Calculated properties

Task: estimate the hybrid DFT (HSE06) result for H$_{8}$N$_{2}$ClF in F$\bar{4}$3m, No. 216 (at p = 2.5 GPa) (remark: doubtful: two programs disagree under PBEsol).
Answer: m$_{h}$* (harmonic average over directions) 1.695 m_0

Task: estimate the DFT (LDA) result for Ca$_{2}$AsI in P3m1, No. 156.
Answer: m$_{h}$* (harmonic average over directions) 0.981 m_0

Q: What does DFT-PBEsol give for CuAgSbO$_{3}$ in Pc, No. 7 (remark: doubtful)?
A: The m$_{h}$* (harmonic average over directions) is 2.837 m_0.

Task: estimate the DFT-PBEsol result for SrS3 in Aea2 (+2.4% biaxial strain in the (001) plane).
Answer: m$_{h}$* (harmonic average over directions) 0.658 m_0, strain-induced change in total energy 5.036 meV per atom and avg. in-plane stress (+ = tension) 1.390 GPa

Q: What does DFT-PBEsol give for KRb2Ag3BiSb in R3m, rhombohedral?
A: The m$_{h}$* (harmonic average over directions) is 0.695 m_0, the G$_{VRH}$ is 7.69 GPa, the isotropic Young's modulus in the Voigt–Reuss–Hill (VRH) scheme is 20.34 GPa, the second-order elastic constant C$_{11}$ is 32.90 GPa and the second-order elastic constant C$_{12}$ is 11.90 GPa.

Task: estimate the r2SCAN+rVV10 result for SnGeSTe in Pm, No. 6 (under uniaxial strain of -1.5% in the [010] direction).
Answer: m$_{h}$* (harmonic average over directions) 0.286 m_0, strain-induced change in total energy 1.089 meV per atom and uniaxial stress (tension positive) -0.860 GPa

Q: What does DFT (r2SCAN) give for B8 barium oxide (-3% biaxial strain parallel to (10$\bar{1}$0), zero out-of-plane strain) (remark: doubtful: two programs disagree under PBEsol)?
A: The m$_{h}$* (harmonic average over directions) is 0.919 m_0.

Task: estimate the r2SCAN+D3(BJ) result for 3R-molybdenum disulphide ([11$\bar{2}$0], [0001] shear strain component = +2.25%).
Answer: m$_{h}$* (harmonic average over directions) 0.708 m_0, strain-induced change in total energy 0.497 meV per atom and stress in shear 0.397 GPa
In the lab, unstrained MoS2 (2H, P63/mmc) shows a hole mass of 0.8 m_e (in the basal plane, 20 K, ARPES).

Q: What does DFT (LDA) give for C50H48N6O2 in P-1 (remark: doubtful)?
A: The m$_{h}$* (harmonic average over directions) is 6.301 m_0.

Q: What does SCAN give for Al$_{4}$B$_{3}$As$_{7}$ in Imm2, No. 44?
A: The m$_{h}$* (harmonic average over directions) is 0.228 m_0.

Q: What does DFT-PBEsol give for Ga$_{2}$Al$_{4}$P$_{5}$As in Cm, No. 8 ((001) biaxial strain, ε = +2%)?
A: The m$_{h}$* (harmonic average over directions) is 0.284 m_0, the strain-induced change in total energy is 7.455 meV per atom and the avg. in-plane stress (+ = tension) is 2.859 GPa.

Q: What does DFT-PBEsol give for K2PdCd2Cl8 in C2/m (remark: doubtful)?
A: The m$_{h}$* (harmonic average over directions) is 2.547 m_0.